{"compound": "Sr4As2O", "space_group": "I4mm", "method": "DFT-PBEsol", "mean atomic volume [Å³ per atom]": 26.7}
{"compound": "Ge5C3", "space_group": "Cm", "system": "+1% biaxial strain in the (001) plane", "method": "PET-OMat-S (machine-learned potential)", "mean atomic volume [Å³ per atom]": 15.0}
{"compound": "Co7Al", "space_group": "Fm-3m", "method": "hybrid DFT (HSE06)", "mean atomic volume [Å³ per atom]": 11.7}
{"compound": "indium oxide (In2O3)", "space_group": "P63/mmc", "system": "at 4 GPa", "method": "LC-ωPBE+SOC", "mean atomic volume [Å³ per atom]": 12.8, "lab value": "In2O3 (R-3c) at ambient pressure: volume = 12.61 Å³/atom (diffraction)"}
{"compound": "VRhGe", "space_group": "F-43m", "method": "rSCAN", "mean atomic volume [Å³ per atom]": 15.9}
{"compound": "ordered Sr0.5Ca0.5HfN2", "space_group": "P4mm", "method": "vdW-DF2", "mean atomic volume [Å³ per atom]": 17.1}
{"compound": "B5P3AsSb", "space_group": "R3m", "method": "r2SCAN+rVV10", "mean atomic volume [Å³ per atom]": 13.2}
{"compound": "TaNbVN3", "space_group": "Cm", "method": "DFT (r2SCAN)", "mean atomic volume [Å³ per atom]": 10.1}